Calculated properties

Formula	Space group	Case	expt.	Functional	Remark	Result
Li₂TlPO₄	I4̄2m	-1% [100] uniaxial strain	-	hybrid DFT (HSE06)	-	atomic volume 12.6 Å3/atom
CdZnSSe	Pmm2	+2.4% biaxial strain parallel to (001), zero out-of-plane strain	-	DFT (r2SCAN)	-	avg. NN distance rNN 2.477 angstrom; min. Se–1NN distance 2.497 angstrom; maximum distance from Se to its first-shell neighbors 2.665 angstrom
MgGePN	I2₁2₁2₁	-	-	hybrid DFT (HSE06)	doubtful: it includes the strain energy of another functional's geometry	MgGeP₂–MgGeN₂ mixing energy (I4̄2d endmembers as reference) 215.7 meV atom⁻¹
Mg₂CdHgZnS₅	Cm	-	-	r2SCAN+D3(BJ)-ATM	-	ε∞ (isotropic average) 5.127; direction-averaged n(0) 2.264
NaCl	P42/mnm	-	NaCl (Fm-3m): volume = 22.19 Å³/atom (diffraction)	MS1	-	atomic volume 30.7 Å3/atom
ZnAl₂O₄ spinel	-	-2.25% axial strain along [110] at fixed cross-section	unstrained ZnAl2O4 (Fd-3m): highest zone-centre phonon = 758 cm⁻¹ (single crystal, Raman)	rigid-ion Morse (force field)	without LO-TO splitting	ω_max(Γ) 990 1/cm
YAsS2	Cm	-	-	DFT (LDA)	-	electron effective mass 0.44 m₀
NaBaHgSb	F4̄3m	-	-	PET-OMAD-S (machine-learned potential)	-	softest optical mode frequency at q = 0 (negative if unstable) 48.14 1/cm; κl,avg (300 K) 0.434 W m-1 K-1; average κL at 300 K (isotopically pure) 0.435 W m-1 K-1
BaMgAg	P-6m2	-	-	revTPSS	-	density of states N(E) averaged over approximately EF ± 0.2 eV 0.700 states/eV per atom; mean Fermi velocity ⟨vF⟩ 5.001 10⁵ m/s
HfNb₂C₂	C2/m	-	-	hybrid DFT (HSE06)	-	density of states N(E) averaged over approximately EF ± 0.4 eV 0.249 states/eV per atom
BaSrTe₂	P4/mmm	pressurized to 2 GPa	-	hybrid DFT (HSE06)	-	calculated VBM–CBM gap 2.27 eV
SiBiSe₃	P3̄1m	lattice fixed to that of SiBiTe₃	-	LC-ωPBE	-	calculated VBM–CBM gap 5.35 eV
BaPbZr₂O₆	Imm2	-	-	DFT-PBEsol	-	harmonic mean of the directional hole effective masses 1.175 m₀; highest phonon frequency at q = 0 for the cell used in the calculation 787.8 1/cm
Ca₄SrO₅	I4/m	-	-	DFT-PBEsol	-	atomic volume 14.2 Å3/atom
V4AlMo3	Fmmm	-	-	r2SCAN+rVV10	-	atomic volume 14.2 Å3/atom
Na2Al2Po3Te	Fmm2	-	-	DFT-PBEsol	-	atomic volume 29.7 Å3/atom
PbHfO₃	P2₁/m	-	PbHfO3 (perovskite, Pbam): band gap = 3.4 eV (optical measurement)	MN15-L	-	calculated smallest valence-to-conduction band gap at the same k-point 3.010 eV
Pt₂In₂B	Immm	-	-	r2SCAN+SOC	-	density of states N(E) averaged over approximately EF ± 0.2 eV 0.297 states/eV per atom
Fr2AuScBr2Cl4	I4/mmm	-	-	DFT-PBEsol	-	calculated smallest valence-to-conduction band gap at the same k-point 2.525 eV
Sr₂Au₂CoO₂S₂	I4/mmm	-	-	HISS	-	net spin moment 0.33 μB/atom
KBaOH	P4/nmm	-	-	revTPSS	doubtful: it includes the strain energy of another functional's geometry	formation energy from the elements -1.17 eV atom⁻¹
Mg₂Hf₃ZrIn₆	I4mm	-	-	DFT (r2SCAN)	-	ρ 8.663 g/cm^3; avg. NN distance rNN 3.117 angstrom; cell parameter a 4.432 angstrom; unit cell dimension c 26.62 angstrom; average distance between Hf and its 12 nearest neighbours 3.126 angstrom; average distance between Zr and its 12 nearest neighbours 3.132 angstrom
Ti₂TaNbGe₂	P4̄m2	-	-	DFT-PBEsol	without LO-TO splitting	ω_max(Γ) 287 1/cm
Ca₅NbO₆	C2/m	-	-	DFT-PBEsol	-	density of states N(E) averaged over approximately EF ± 0.4 eV 0.473 states/eV per atom